DFT results

Formula & Symmetry & System & Functional & Remark & Result & experiment \\
\hline
La5 Nb2 O12 & C2/m & - & MACE-MPA-0 (machine-learned potential) & - & average volume per atom 15.7 Å^3/atom & - \\
Bi4 Li1 Nb3 O14 & C2/c & - & r²SCAN+D3(BJ) & - & average volume per atom 13.5 Å^3/atom & volume = 13.56 Å³/atom (293 K, diffraction) \\
HfRh4Ag2Si & P4/mmm & - & HSEsol+SOC & - & mean density of states in a window of roughly ±0.2 eV centred on E$_{F}$ 0.354 states/eV per atom & - \\
gamma-nickel & - & +1% biaxial strain in the (110) plane & PBEsol+SOC & - & mean density of states in a window of roughly ±0.2 eV centred on E$_{F}$ 1.695 states/eV per atom; maximum atom-resolved spin moment 0.612 Bohr magnetons; largest magnitude of the atomic orbital moment μ$_{L}$ 0.046 Bohr magnetons & unstrained Ni (Fm-3m): ordered moment = 0.6 μB (for Ni, reduced to saturation at 0 K) \\
Co5 Ir2 Ru3 & P3m1 & - & PBEsol & doubtful & magnetic moment per atom 0.76 μB/atom & - \\
S2 Se4 Ti1 Zr2 & P3m1 & - & HSE03 & - & calculated bandgap energy 0.39 eV & - \\
Cl6 Sn1 Zn1 & R-3 & +1.5% biaxial strain in the (0001) plane & r²SCAN & - & average volume per atom 23.6 Å^3/atom & - \\
Bi1 Rb1 Zn1 & P4/nmm & - & HSE06 & - & calculated bandgap energy 0.00 eV & - \\
Sn1 Te5 Zn4 & R-3m & - & PET-OMAD-S (machine-learned potential) & - & average volume per atom 24.1 Å^3/atom & - \\
hafnium silicate & Cmmm & - & DD-RSH-CAM & - & calculated direct band gap 4.872 eV & - \\
Rb1 Se2 Yb1 & R-3m & - & SevenNet-0 (machine-learned potential) & doubtful: it relaxed to a cell whose proportions differ from the given one's by over 8% & ΔH$_{f}$ -1.31 eV/atom & - \\
Ge6 Hf1 Ni6 & P6/mmm & -1.5% biaxial strain in the (0001) plane & r²SCAN+SOC & - & mean density of states in a window of roughly ±0.4 eV centred on E$_{F}$ 0.556 states/eV per atom; elastic strain energy 6.031 meV per atom; average in-plane normal stress (+ tensile, − compressive) -5.013 GPa & - \\
Au7 Pt1 & I4/mmm & - & PET-OMat-S (machine-learned potential) & - & ΔH$_{f}$ 0.00 eV/atom & - \\
Nb8Os & I4/mmm & - & r²SCAN & - & average volume per atom 17.4 Å^3/atom & - \\
Cd1 Pb4 Se2 Te3 & R3m & - & PBEsol & - & hole effective mass m$_{h}$* harmonically averaged over directions 0.216 m_e & - \\
As1 Cd1 Cs2 K2 P1 & R-3m & R-3m order with 0% unlike pairs & HSE06 & - & energy difference ΔE with respect to the R3m ordered configuration 0.035 meV per atom & - \\
F6 H1 Pd1 & C2/m & - & optB88-vdW & doubtful: the average over energy may be far from the value at the Fermi level itself, and can even change the other way & mean density of states in a window of roughly ±0.2 eV centred on E$_{F}$ 0.758 states/eV per atom & - \\
Cd2 Co5 Fe1 & I4/mmm & - & PBEsol & - & ρ 9.453 g/cm^3; mean nearest-neighbour distance 2.472 Å; lattice parameter along the a axis 3.984 Å; c lattice constant 12.74 Å; average of the 14 shortest interatomic distances from the Cd site 2.822 Å & - \\
SrO2 & Pnma & - & DD-r²SCANH & - & calculated direct band gap 6.749 eV & - \\
B4 C1 Cl6 O1 & R3m & +4.5% shear strain between [11-20] and [0001] & LDA & - & elastic strain energy 0.476 meV per atom; shear stress 0.176 GPa & - \\
Al1 Fe4 Si3 & P4/mmm & -2.4% biaxial strain in the (100) plane & HSE06 & - & calculated bandgap energy 0.00 eV & - \\
Ag1 C1 N1 O1 & R3m & - & PET-OMat-S (machine-learned potential) & - & average volume per atom 16.0 Å^3/atom & - \\
Cr1 Mo5 Ta6 & Immm & +3% biaxial strain in the (010) plane, other dimensions held & r²SCAN & - & mean nearest-neighbour distance 2.806 Å; smallest first-neighbour distance of chromium 2.801 Å; distance from Cr to its farthest first-shell neighbor 2.811 Å & - \\
C$_{20}$H$_{10}$N$_{4}$O$_{2}$ & P-1 & at 4 GPa & rVV10 & - & average volume per atom 8.6 Å^3/atom & C20H10N4O2 (P-1) at ambient pressure: volume = 10.30 Å³/atom (296 K, diffraction) \\
Al2 Au1 Pd1 & P-3m1 & - & TM & - & ΔH$_{f}$ -0.34 eV/atom & - \\
TiMn4Al & F-43m & -4.5% biaxial strain in the (111) plane & SG4 & - & mean density of states in a window of roughly ±0.2 eV centred on E$_{F}$ 1.132 states/eV per atom; elastic strain energy 62.50 meV per atom; average in-plane normal stress (+ tensile, − compressive) -19.50 GPa & - \\
α-carbon monoxide & - & -3.6% uniaxial strain along [001], other dimensions held & DD-RSH-CAM & doubtful: the cells may differ in a second way, such as a distortion that only some of them made, so their differences needn't come from the stated change & calculated bandgap energy 12.58 eV & - \\
AgAlTe2 & I-42d & - & HSEsol & - & calculated direct band gap 1.975 eV & band gap = 2.27 eV (300 K, room-temperature measurement quoted from Tell et al.) \\
Nb1 Se2 Te2 Zr1 & P-3m1 & - & OFR2 & - & mean density of states in a window of roughly ±0.2 eV centred on E$_{F}$ 0.635 states/eV per atom & - \\
Li2InGaS4 & I-42m & - & PET-MAD-S 1.6+D3(BJ) (machine-learned potential) & - & average volume per atom 20.7 Å^3/atom & - \\
La1 O4 W1 & C2/c & - & r²SCAN & - & mean density of states in a window of roughly ±0.4 eV centred on E$_{F}$ 0.414 states/eV per atom & - \\
Ag2 Li1 Pt9 & P-3m1 & +1.6% biaxial strain in the (0001) plane & SevenNet-0 (machine-learned potential) & - & elastic strain energy 5.338 meV per atom; average in-plane normal stress (+ tensile, − compressive) 3.235 GPa & - \\